Computed values

We ran r2SCAN on CaY5As4 (R-3m) and found that its volume per atom is 29 Å^3/atom.
When K<sub>2</sub>SiP<sub>2</sub> (#72) is calculated with r2SCAN, the volume per atom is 27 Å^3/atom.
We ran PBEsol on PtIrO<sub>4</sub> (#43) and found that its volume per atom is 11 Å^3/atom.
When LaNi<sub>2</sub>Bi<sub>2</sub> (#129) is calculated with r2SCAN, the volume per atom is 22 Å^3/atom.
In the lab, SrSb2O6 (P-31m) shows a volume of 14.35 Å³/atom (294 K, diffraction). When rosiaite-type SrSb<sub>2</sub>O<sub>6</sub> is calculated with HSE06, the volume per atom is 15 Å^3/atom.
Experimentally, K2TiSi3O9 (P63/m) has a volume of 13.14 Å³/atom (diffraction). When wadeite-type K<sub>2</sub>TiSi<sub>3</sub>O<sub>9</sub> is calculated with r2SCAN, the volume per atom is 13 Å^3/atom.
When CsHBr<sub>2</sub> (#123) is calculated with r2SCAN, the volume per atom is 38 Å^3/atom.
We ran r2SCAN on K<sub>2</sub>TiWO<sub>6</sub> (#160) and found that its volume per atom is 12 Å^3/atom.
We ran r2SCAN on ScTiC<sub>2</sub> (#166) and found that its volume per atom is 11 Å^3/atom.
We ran r2SCAN on LaAlH6 (R-3m) and found that its volume per atom is 10 Å^3/atom.
Experiment gives TlBr (Pm-3m) a volume of 31.52 Å³/atom (diffraction). We ran r²SCAN+rVV10 on rock-salt TlBr (Fm-3m) and found that its volume per atom is 36 Å^3/atom.
We ran r2SCAN on ZnPt(CN)<sub>4</sub> (#139) and found that its volume per atom is 18 Å^3/atom.
We ran r2SCAN on LiMgRhPd (#156) and found that its volume per atom is 15 Å^3/atom.
Measurements on NaMgPO4 (P212121) find a volume of 10.93 Å³/atom (293 K, diffraction). We ran r²SCAN+rVV10 on NaMgPO<sub>4</sub> (#62) and found that its volume per atom is 11 Å^3/atom.
When SnAs (#107) is calculated with r²SCAN+rVV10, the volume per atom is 25 Å^3/atom.
When Hf<sub>3</sub>RuRh<sub>2</sub> (#164) is calculated with r2SCAN, the volume per atom is 17 Å^3/atom.